Computed values

HFeS2 in Cmcm, orthorhombic, at 3 gigapascals | LDA (remark: doubtful) | density of states within about 0.2 eV of the Fermi energy 0.730 states/eV per atom
LiCo6Bi4 in P-6m2, hexagonal | GGA-PBE | volumetric mass density 10.17 g cm⁻³ | mean NN distance 2.579 Å | lattice constant a 7.398 Å | c lattice constant 4.123 Å | mean distance between the Bi site and its first-shell neighbors 2.666 Å
cubic perovskite barium titanium oxide, at 3 gigapascals | GGA-PBE | lattice constant a 3.997 Å | volumetric mass density 6.065 g cm⁻³ | mean NN distance 2.164 Å | minimum first-shell distance around Ba 2.826 Å | distance from Ba to its farthest first-shell neighbor 2.826 Å | dilatation ΔV/V -1.750 %; vs observed: BaTiO3 (cubic perovskite, Pm-3m) at ambient pressure: a = 4.005 Å (above 120 C); BaTiO3 (cubic, Pm-3m) at ambient pressure: density 6.02 g/cm³
Al2Au in I4/mcm, +0.75% biaxial strain in the (110) plane | PET-OMAD-S (machine-learned potential) | mean atomic volume 17.2 Å³/atom; vs observed: unstrained Al2Au (Fm-3m): volume 18.00 Å³/atom (diffraction)
BeZn3Te4 in P3m1 | HSE | theoretical smallest direct gap 2.543 eV
Zn3SSe2 in P3m1, trigonal, uniaxially strained by +1% along [1-100], zero transverse strain | HSE06@PBE | theoretical energy gap 2.42 eV
ordered Ba2Hg0.5Cd0.5Sn in R-3m, rhombohedral | SevenNet-0 (machine-learned potential) | formation enthalpy -0.62 eV atom⁻¹
CuAlMo2Se8 in P2, monoclinic | GGA-PBE | mean atomic volume 20.7 Å³/atom
RhCo in P-6m2 | MACE-MPA-0 (machine-learned potential) (remark: without LO-TO splitting) | highest Γ-point phonon frequency 259 1/cm
NiAuSn8 in C222, orthorhombic, +4.5% strain applied along the [001] axis | vdW-DF2 | density of states within about 0.2 eV of the Fermi energy 0.431 states/eV per atom
TaMoS4 in P-6m2, hexagonal, biaxial ε∥ = +1.5%, (0001) plane | PBE+D3(BJ) | lattice constant a 3.275 Å | c lattice constant 11.96 Å | volumetric mass density 6.057 g cm⁻³ | mean NN distance 2.444 Å | minimum first-shell distance around Ta 2.461 Å | distance from Ta to its farthest first-shell neighbor 2.461 Å
TiGaAl in I41md, tetragonal, +1% strain applied along the [001] axis | PET-OMAD-S (machine-learned potential) | mean atomic volume 15.3 Å³/atom
ordered Hf0.5Zr0.5SSe, 2D form, both in-plane lattice constants changed by -2% | MACE-MPA-0 (machine-learned potential) | strain energy Es 8.383 meV/atom | mean in-plane 2D stress (positive = tensile) -1.759 N/m
B2NSb in Amm2, orthorhombic | r2SCAN+D3(BJ) | density of states within about 0.4 eV of the Fermi energy 0.210 states/eV per atom
clinopyroxene cobalt metagermanate, NSP calculation | PBEsol+U (remark: doubtful: it includes the strain energy of another functional's geometry) | energy relative to the ferromagnetically initialized state 1508 meV per Co atom
FeAg in R-3m, rhombohedral, biaxial ε∥ = +0.8%, (10-10) plane | LDA | total magnetic moment per atom 1.38 μB/atom
Mn2AsCl in P4mm, tetragonal, [110], [001] shear strain component = +4.5% | LDA | density of states within about 0.4 eV of the Fermi energy 0.273 states/eV per atom | largest on-site spin moment 3.918 μB
ScIn2AlO6 in R3, rhombohedral, +2% strain applied along the [0001] axis | GGA-PBE | average electron effective mass 0.31 m_0
TiNiGe in Pnma, orthorhombic, biaxial ε∥ = +1.2%, (010) plane | BLYP | mean atomic volume 14.8 Å³/atom
L12 LuAl3 | GGA-PBE | volumetric mass density 5.769 g cm⁻³ | mean NN distance 2.964 Å | lattice constant a 4.192 Å | mean distance between the aluminum site and the 12 closest atoms 2.964 Å; vs observed: a = 4.187 Å (powder)
W3VSi8 in P2/m | GGA-PBEsol | theoretical energy gap 0.00 eV
YSc2AlN4 in I4/mmm | GGA-PBE | mean atomic volume 11.7 Å³/atom
HfZrS4 in P-3m1 | PBE+D3(BJ) | mean atomic volume 21.7 Å³/atom
niobium(III) nitride in P63mc, hexagonal | LDA (remark: doubtful: it includes the strain energy of another functional's geometry) | ΔE relative to P63/mmc 448.0 meV/atom